First-principles data

crystal  symmetry  case  method  remark  result  experiment
Pt5 Zn1  No. 12  -  r²SCAN+SOC  doubtful: it includes the strain energy of another functional's geometry  energy of formation -0.2 eV/atom  -
Al3 In1 P2 Sb2  No. 8  -  RS-DDH  -  theoretical smallest direct gap 1.655 eV  -
In4Au4BiSb3  P-43m  on the lattice of In4Ni4BiSb3  DFT-HSE06  -  theoretical band gap 0.0 eV  -
2H-WSe2  P63/mmc  -  PET-OMAD-S+D3(BJ) (machine-learned potential)  -  mean lattice thermal conductivity at 300 K 43.45 W/(m K); lattice thermal conductivity across the c axis at 300 K 62.53 W/(m K); lattice thermal conductivity along the c axis at 300 K 5.290 W/(m K); mean lattice thermal conductivity at 300 K with a single isotope of each element 47.84 W/(m K)  thermal conductivity 2.45 W/(m K) (along c, 295 K, time-domain thermoreflectance), thermal conductivity 40 W/(m K) (in the basal plane, 295 K, time-domain thermoreflectance), thermal conductivity 2.2 W/(m K) (along c, 295 K, time-domain thermoreflectance)
C1 Se1 Y2  No. 194  -  DFT (LDA)  -  density of states within about 0.2 eV of the Fermi level 0.060 states/eV per atom  -
Ca2NI  P63/mmc  +3% biaxial strain in the (10-10) plane  DFT-PBEsol  -  lowest optical phonon at the zone centre (negative if imaginary) 45.03 cm⁻¹; mean electronic relative permittivity 5.742; long-wavelength refractive index (mean over directions) 2.396  -
FeCo4Al3  P4/mmm  -  DFT-r2SCAN  -  volume 11 Å³/atom  -
Ga2 Mg1 Se4  No. 227  using the MgSc2Se4 cell parameters  DFT-HSE06  -  theoretical band gap 1.2 eV  unstrained Ga2 Mg1 Se4 (defect chalcopyrite-like, tetragonal, I-4): band gap 2.96 eV (powder, 300 K, UV-Vis-NIR diffuse reflectance)